DFT results

Compound & Space group & Case & Functional & Remark & Result & experiment \\
\hline
orthorhombic Ge2C & Imma, orthorhombic & - & LDA & - & density of states within about 0.2 eV of the Fermi level 0.352 states/eV per atom & - \\
cubic Ba2ZrTiO6 & Fm-3m, cubic & +2% (001) biaxial strain & rigid-ion Morse (force field) & - & energy relative to the unstrained cell 8.613 meV/atom; mean in-plane stress, positive in tension 4.845 GPa & - \\
α-alane (aluminum hydride) & - & uniaxial [0001] strain of +2% & PBEsol & - & hole mass (harmonic mean over directions) 1.052 m_e; energy relative to the unstrained cell 0.904 meV/atom; uniaxial stress, positive in tension 2.325 GPa & - \\
monoclinic Ta2TiW2C5 & C2/m, monoclinic & - & r2SCAN & - & energy of formation -0.47 eV per atom & - \\
orthorhombic InScAlAs3 & Imm2, orthorhombic & - & PBEsol & - & density 4.340 g/cm³; mean distance to the nearest neighbour 2.549 Å; lattice constant a 4.164 Å; lattice constant b 4.195 Å; lattice constant c 18.03 Å; mean distance from the Sc site to its 4 nearest neighbours 2.614 Å & - \\
β-zirconium nitride iodide & - & -1.5% (0001) biaxial strain & rev-vdW-DF2 & - & volume 20.8 Å³ per atom & - \\
monoclinic Al5Co2MnPtNi & Pm, monoclinic & - & PBEsol & doubtful & lattice constant c 6.573 Å; β of the conventional cell 91.47 ° & - \\
monoclinic Lu4AlNbO10 & Cc, monoclinic & -3.6% (100) biaxial strain & PBE & - & energy relative to the unstrained cell 10.85 meV/atom; mean in-plane stress, positive in tension -0.476 GPa & - \\
orthorhombic TaIrSi2 & Pmc21, orthorhombic & - & PBEsol & - & density 12.41 g/cm³; mean distance to the nearest neighbour 2.413 Å; lattice constant a 4.012 Å; lattice constant b 4.641 Å; lattice constant c 6.170 Å; mean distance from the Ta site to its 7 nearest neighbours 2.597 Å & - \\
rhombohedral germanium monosulfide (GeS) & R3m, rhombohedral & +0.75% (0001) biaxial strain & r2SCAN & doubtful: it relaxed to a cell whose proportions differ from the given one's by over 8% & volume 21.1 Å³ per atom & unstrained GeS (Pnma): volume 20.48 Å³/atom (diffraction) \\
hexagonal molybdenum mononitride (MoN) & P63/mmc, hexagonal & - & SCAN & - & density of states within about 0.2 eV of the Fermi level 0.343 states/eV per atom & - \\
WTiCSi & R3m & - & MACE-MPA-0 (machine-learned potential) & - & volume 12.9 Å³ per atom & - \\